Computed values

compound, space group, method, V/N [Å³/atom], measured
BaEr2ZnO5, Pnma, revPBE, 14.2, volume 13.61 Å³/atom (diffraction)